monoclinic Ti4CO5 in C2/m by r²SCAN -> ρ 4.34 g/cm³, energy relative to competing phases 51 meV/atom, cohesive energy 6.80 eV/atom, N(EF) 0.38 per eV per atom
monoclinic Ru5Rh in Cm, Cr in dilute solid solution by r²SCAN -> solution energy of Cr 0.02 eV, Cr solution enthalpy at saturation 0.56 eV, volume change per Cr solute atom -0.8 Å^3
tetragonal ZrAsS in P4/nmm, (111) surface by r2SCAN+rVV10 -> work function φ 3.81 eV
rhombohedral ZrGeO3 in R-3 by r2SCAN+U+rVV10 -> computed energy gap 2.22 eV
monoclinic La2ZnIrO6 in P21/c by r²SCAN (remark: the magnetic order is undecided) -> highest magnetic moment on any atom 0.47 μ_B, net magnetization 0.09 T, magnetic energy difference ΔE = E_other − EFM (lowest-energy other order) 0.0 meV per magnetic atom [measured: ordered moment = 0.87 μB (monoclinic double perovskite, for Ir, 1.8 K, neutron powder diffraction)]
orthorhombic PrMoN2 in Pnma by r²SCAN -> formation energy from the elements -1.08 eV/atom
monoclinic Sm2MgPdO6 in P21/c, silver substituting for magnesium (Ag_Mg) by r2SCAN, against HSE06's band edges (remark: 4f levels left out) -> donor level below the CBM 1.96 eV, acceptor charge transition level referenced to the VBM 1.91 eV, deepest defect transition level, from the nearer of the VBM and CBM 1.52 eV
triclinic AuSeO3 in P-1, (010) surface by r²SCAN -> E_vac − E_VBM 6.27 eV
Ni8Ir in I4/mmm by r²SCAN -> elongation of the crystal's equilibrium form 1.01, ECS flatness 1, relative area of the most exposed facet family in the Wulff construction 60 %, weighted surface energy of the Wulff shape 2.252 J m-2, 5 nm particle formation energy 0.205 eV/atom, particle sphericity from the Wulff construction 0.94
tetragonal Ag8InAl7Te16 in I-4 by r²SCAN -> Debye average elastic wave velocity (vm) 1.98 km s⁻¹, maximum speed of sound in any direction 3.80 km s⁻¹, speed of the slowest acoustic mode in its slowest direction 1.38 km s⁻¹, Zac (polycrystalline) 19.2 MRayl, minimum lattice thermal conductivity at 300 K (Cahill model) 0.39 W/m·K
tetragonal Pd5Cd2Tl in I4/mmm, nitrogen in an interstitial position (N_i) by r²SCAN -> binding energy of an extra nitrogen atom to the host lattice -2.71 eV, volume change on inserting one N atom 10.9 Å^3, total magnetic moment of the cell with one extra N atom relative to the pristine cell 0.00 μ_B
BeSnSb2 in I-42d by HSEsol -> cell volume per atom 27.2 A^3/atom